When wurtzite boron monophosphide is calculated with PBEsol on HSE06 bands + SOC (remark: doubtful), the one-third of the trace of the electron mobility tensor at 300 K is 3394 cm²/(V s), the electron mobility perpendicular to the c axis at 300 K is 2705 cm²/(V s), the mobility of electrons parallel to the c axis at T = 300 K is 4772 cm²/(V s), the p-type carrier mobility at 300 K (orientational average) is 1948 cm²/(V s) and the basal-plane hole mobility at 300 K is 2098 cm²/(V s). Measurements on BP (F-43m) find an electron mobility of 40 cm²/(V s) (300 K) and a hole mobility of 500 cm²/(V s) (1e+18 carriers per cm³, 295 K). Measurements on BP (adamantine, F-43m) find a hole mobility of 500 cm²/(V s) (300 K, Hall mobility). Measurements on BP (zincblende, F-43m) find an electron mobility of 40 cm²/(V s) (300 K, approximate).
We ran PBEsol on HSE06 bands + SOC on ZnO (F-43m) (-1.2% uniaxial strain along [110]) and found that its one-third of the trace of the electron mobility tensor at 300 K is 311.3 cm²/(V s), its electron mobility μ_e in the loading direction at T = 300 K is 305.9 cm²/(V s) and its average electron mobility perpendicular to the stress at 300 K is 313.9 cm²/(V s). As measured, ZnO (wurtzite, P63mc) has an electron mobility of 205 cm²/(V s) (single crystal, 298 K, Hall mobility, n-type, grown by chemical vapour transport).
We ran PBEsol on HSE06 bands + SOC on wurtzite GaN (P63mc) (-0.75% biaxial strain in the (0001) plane) and found that its one-third of the trace of the electron mobility tensor at 300 K is 1595 cm²/(V s), its mean electron mobility in the plane of strain at 300 K is 1629 cm²/(V s), its 300 K electron mobility, perpendicular to the plane of strain is 1529 cm²/(V s), its p-type carrier mobility at 300 K (orientational average) is 68.32 cm²/(V s), its hole mobility at 300 K averaged over directions in the strained plane is 78.89 cm²/(V s) and its hole mobility perpendicular to the strained plane at 300 K is 47.16 cm²/(V s). Experiment gives unstrained GaN (P63mc) a hole mobility of 0.001 m²/(V s) (298 K, low field). Experiment gives unstrained GaN (wurtzite, P63mc) an electron mobility of 1250 cm²/(V s) (298 K).
When AlBN2 (No. 160) (-1.5% (0001) biaxial strain) is calculated with PBEsol on HSE06 bands + SOC, the one-third of the trace of the electron mobility tensor at 300 K is 273.6 cm²/(V s), the mean electron mobility in the plane of strain at 300 K is 236.8 cm²/(V s) and the 300 K electron mobility, perpendicular to the plane of strain is 347.2 cm²/(V s).
We ran PBEsol on HSE06 bands + SOC on AlSb (F-43m) (-1.5% biaxial strain in the (110) plane) and found that its one-third of the trace of the electron mobility tensor at 300 K is 280.3 cm²/(V s), its mean electron mobility in the plane of strain at 300 K is 111.4 cm²/(V s), its 300 K electron mobility, perpendicular to the plane of strain is 618.2 cm²/(V s), its p-type carrier mobility at 300 K (orientational average) is 987.8 cm²/(V s), its hole mobility at 300 K averaged over directions in the strained plane is 1281 cm²/(V s) and its hole mobility perpendicular to the strained plane at 300 K is 401.6 cm²/(V s). Experiment gives unstrained AlSb (ZnS type, F-43m) an electron mobility of 200 cm²/(V s) and a hole mobility of 420 cm²/(V s).
When GaInN3Sc (No. 156) is calculated with PBEsol on HSE06 bands + SOC, the one-third of the trace of the electron mobility tensor at 300 K is 270.7 cm²/(V s), the electron mobility perpendicular to the c axis at 300 K is 259.6 cm²/(V s), the mobility of electrons parallel to the c axis at T = 300 K is 293.0 cm²/(V s), the p-type carrier mobility at 300 K (orientational average) is 80.95 cm²/(V s), the basal-plane hole mobility at 300 K is 69.37 cm²/(V s) and the hole mobility μ_h along [001] at 300 K is 104.1 cm²/(V s).
When ordered Sc0.5In0.5N (No. 166) is calculated with PBEsol on HSE06 bands + SOC (remark: doubtful), the one-third of the trace of the electron mobility tensor at 300 K is 110.6 cm²/(V s), the electron mobility perpendicular to the c axis at 300 K is 107.1 cm²/(V s), the mobility of electrons parallel to the c axis at T = 300 K is 117.6 cm²/(V s), the p-type carrier mobility at 300 K (orientational average) is 149.6 cm²/(V s), the basal-plane hole mobility at 300 K is 186.0 cm²/(V s) and the hole mobility μ_h along [001] at 300 K is 76.81 cm²/(V s).
When BeS2Zn (No. 156) (ε_[0001] = +1%, uniaxial) is calculated with PBEsol on HSE06 bands + SOC, the one-third of the trace of the electron mobility tensor at 300 K is 76.60 cm²/(V s), the electron mobility μ_e in the loading direction at T = 300 K is 70.78 cm²/(V s), the average electron mobility perpendicular to the stress at 300 K is 79.51 cm²/(V s), the p-type carrier mobility at 300 K (orientational average) is 51.56 cm²/(V s), the hole mobility along the stress direction at 300 K is 34.15 cm²/(V s) and the mean transverse hole mobility μ_h (⊥ loading axis, T = 300 K) is 60.26 cm²/(V s).
We ran PBEsol on HSE06 bands + SOC on rutile germanium(IV) oxide and found that its one-third of the trace of the electron mobility tensor at 300 K is 397.6 cm²/(V s), its electron mobility perpendicular to the c axis at 300 K is 348.6 cm²/(V s), its mobility of electrons parallel to the c axis at T = 300 K is 495.5 cm²/(V s), its mean electron mobility in the plane of strain at 300 K is 348.6 cm²/(V s) and its 300 K electron mobility, perpendicular to the plane of strain is 495.5 cm²/(V s).
We ran PBEsol on HSE06 bands + SOC on ordered Ga0.5Al0.5N (No. 156) (+1.2% (0001) biaxial strain) and found that its one-third of the trace of the electron mobility tensor at 300 K is 1076 cm²/(V s), its mean electron mobility in the plane of strain at 300 K is 1191 cm²/(V s), its 300 K electron mobility, perpendicular to the plane of strain is 847.4 cm²/(V s), its p-type carrier mobility at 300 K (orientational average) is 40.72 cm²/(V s), its hole mobility at 300 K averaged over directions in the strained plane is 32.78 cm²/(V s) and its hole mobility perpendicular to the strained plane at 300 K is 56.60 cm²/(V s). Experimentally, Ga0.5Al0.5N (alloy, P63mc) has an electron mobility of 74 cm²/(V s) (film, 4.4e+18 carriers per cm³, n-type, Si-In co-doped). Experimentally, Ga0.5Al0.5N (alloy, wurtzite, P63mc) has a hole mobility of 2.7 cm²/(V s) (film, 2.2e+17 carriers per cm³, p-type, Mg-doped, on AlN/sapphire template).
When Al2GaN3 (No. 139) is calculated with PBEsol on HSE06 bands + SOC, the one-third of the trace of the electron mobility tensor at 300 K is 317.6 cm²/(V s), the electron mobility perpendicular to the c axis at 300 K is 346.1 cm²/(V s), the mobility of electrons parallel to the c axis at T = 300 K is 260.7 cm²/(V s), the p-type carrier mobility at 300 K (orientational average) is 140.8 cm²/(V s), the basal-plane hole mobility at 300 K is 125.7 cm²/(V s) and the hole mobility μ_h along [001] at 300 K is 171.1 cm²/(V s).
We ran PBEsol on HSE06 bands + SOC on zinc-blende BeS (F-43m) and found that its one-third of the trace of the electron mobility tensor at 300 K is 573.5 cm²/(V s), its electron mobility μ_e in the loading direction at T = 300 K is 573.5 cm²/(V s), its average electron mobility perpendicular to the stress at 300 K is 573.5 cm²/(V s), its p-type carrier mobility at 300 K (orientational average) is 153.3 cm²/(V s), its hole mobility along the stress direction at 300 K is 153.3 cm²/(V s) and its mean transverse hole mobility μ_h (⊥ loading axis, T = 300 K) is 153.3 cm²/(V s).
When c-boron monoarsenide (at 8 GPa) is calculated with PBEsol on HSE06 bands + SOC, the one-third of the trace of the electron mobility tensor at 300 K is 1440 cm²/(V s) and the p-type carrier mobility at 300 K (orientational average) is 2096 cm²/(V s).
When antifluorite dilithium telluride (at 1.5 GPa) is calculated with PBEsol on HSE06 bands + SOC, the one-third of the trace of the electron mobility tensor at 300 K is 156.9 cm²/(V s) and the p-type carrier mobility at 300 K (orientational average) is 63.48 cm²/(V s).
When InGaP2 (P3m1) (+2.4% uniaxial strain along [0001]) is calculated with PBEsol on HSE06 bands + SOC, the one-third of the trace of the electron mobility tensor at 300 K is 2765 cm²/(V s), the electron mobility μ_e in the loading direction at T = 300 K is 2817 cm²/(V s), the average electron mobility perpendicular to the stress at 300 K is 2739 cm²/(V s), the p-type carrier mobility at 300 K (orientational average) is 178.0 cm²/(V s), the hole mobility along the stress direction at 300 K is 97.90 cm²/(V s) and the mean transverse hole mobility μ_h (⊥ loading axis, T = 300 K) is 218.0 cm²/(V s). As measured, Ga0.5In0.5P (alloy, F-43m) has an electron mobility of 3000 cm²/(V s) (2e+15 carriers per cm³, 300 K, n-type, undoped) and a hole mobility of 40 cm²/(V s) (1e+18 carriers per cm³, 300 K, p-type, Zn-doped).
When LiS2Sc (No. 166) (ε_[1-100] = +2.25%, uniaxial) is calculated with PBEsol on HSE06 bands + SOC, the one-third of the trace of the electron mobility tensor at 300 K is 65.48 cm²/(V s), the electron mobility μ_e in the loading direction at T = 300 K is 58.86 cm²/(V s), the average electron mobility perpendicular to the stress at 300 K is 68.80 cm²/(V s), the p-type carrier mobility at 300 K (orientational average) is 27.93 cm²/(V s), the hole mobility along the stress direction at 300 K is 15.74 cm²/(V s) and the mean transverse hole mobility μ_h (⊥ loading axis, T = 300 K) is 34.03 cm²/(V s).